hexagonal SnTi2B2 (space group P-6m2)
functional: r2SCAN meta-GGA
r2SCAN square-wire resistivity ρ (w = 8 nm, T = 300 K): 25.1 μΩ·cm

reedmergnerite (NaSi3BO8)
functional: r2SCAN+rVV10
volume: 11.1 Å3/atom
lab value: volume 11.33 Å³/atom (diffraction)